First-principles data

Compound  Symmetry  System  Functional  Remark  Result  experiment
HfZr3 (0001) surface  P63/mmc  5.1 Å film  PBE  -  electronic density of states near the Fermi level (within about 0.2 eV) 1.684 states/eV per atom  -
LaRu2Si2  I4/mmm  (100) surface, 6.3 Å film  PBEsol  -  electronic density of states near the Fermi level (within about 0.2 eV) 0.672 states/eV per atom  -
delta-WN  P-6m2  (11-20) surface, 11.5 Å film  WC  -  electronic density of states near the Fermi level (within about 0.2 eV) 0.508 states/eV per atom  -
Ge (001) surface  -  10.0 Å film, hydrogen-capped  rSCAN  -  theoretical smallest direct gap 1.462 eV  -
Sn3SSe5  P31m  2D sheet, 2 layers  LDA  -  theoretical band gap 0.69 eV  bulk Sn3SSe5 (alloy, P-3m1): optical gap 1.41 eV (300 K, piezoreflectance)
Ga2AlN3  P3m1  C_{N} (site 5 of 6), 16.7% C  rSCAN  doubtful  cell spin magnetic moment 0.234 Bohr magnetons; largest single-site spin moment (m_max) 0.076 Bohr magnetons  -
Hf5GeN8  R-3m  -  PET-OMat-S+D3(BJ) (machine-learned potential)  -  VRH shear modulus G 74.86 GPa; Hill Young's modulus EH 200.8 GPa; highest Gamma-point phonon wavenumber of the calculated cell 824.3 cm⁻¹; mixing energy relative to Ge3N4 and Hf3N4 in the Fd-3m structure 106.6 meV atom⁻¹; Poisson's ratio (Voigt–Reuss–Hill average) 0.341; speed of sound (longitudinal, polycrystalline) 5.545 km s⁻¹  -
MnReGe2  P21  (001) surface, 14.4 Å film  PBEsol  -  specific surface energy 2.27 J/m²  -
MgZn  -  (100)-oriented slab, about 8 Å thick ({11-20} on the underlying hexagonal axes), with Al for the outermost Mg  PBE  -  average nearest-neighbor distance ⟨dNN⟩ 2.676 Å; thickness d from the bottommost to the topmost atom 5.871 Å; nearest-neighbour distance from a substitution site to the rest of the slab 2.621 Å  -
ZrTiO4  P2/c  -  PBEsol  -  average bond length from Zr to its 6 closest atoms 2.077 Å  -
HfZrC2  P4/mmm  -  rev-vdW-DF2  -  theoretical band gap 0.00 eV  -
TaNbN2  Imm2  O_{N} (next to 4 Nb and 2 Ta), 1 in 16  MACE-MPA-0 (machine-learned potential)  -  substitutional energy -0.49 eV  -
NiSi (010) surface  Pmmn  13.1 Å film  LDA  doubtful: it includes the strain energy of another functional's geometry  specific surface energy 2.08 J/m²  -
half-Heusler ZrCoBi (110) surface  -  4.4 Å film  HSE03  -  IP 4.04 eV  -
CuPt-ordered GaAlAs2  R3m  Si_{Al}, 1 in 7  PBE+D3(BJ)  doubtful: it includes the strain energy of another functional's geometry  substitutional energy 1.74 eV  -
In5P3As2  I-4m2  -  PBEsol  -  bulk modulus B0 62 GPa  -
ZnInAlO4  Imma  Cd_{In}, 1 in 4  r2SCAN+rVV10  -  cell spin magnetic moment 1 Bohr magnetons; largest single-site spin moment (m_max) 0.162 Bohr magnetons  -
Cs4PBr  R-3m  (11-20) surface, 9.4 Å film  r2SCAN  doubtful: it includes the strain energy of another functional's geometry  specific surface energy 0.16 J/m²  -
pyrite PdSe2 (100) surface  -  9.3 Å film  PBEsol  -  work function φ 4.82 eV  PdSe2 (puckered pentagonal layered, Pbca): work function 4.88 eV (film, 20 layers, Kelvin probe force microscopy)
W4MoN5  Amm2  S substituting for N (site 3 of 5), 20% S  PBE  -  electronic density of states near the Fermi level (within about 0.4 eV) 0.501 states/eV per atom  -
GeSiN2O (100) surface  P21  14.4 Å film  PBEsol  -  IP 6.85 eV  -
InGa2AlO6  R3  Zn_{In}, 1 in 4  PBE  doubtful  cell spin magnetic moment 1 Bohr magnetons  -
CaC2-II  C2/c  (010) surface, 8.2 Å film  HSE06@PBE  -  theoretical band gap 3.40 eV  -
AlAs  -  -  PBEsol  -  theoretical band gap 1.34 eV  band gap 2.16 eV (cubic, indirect)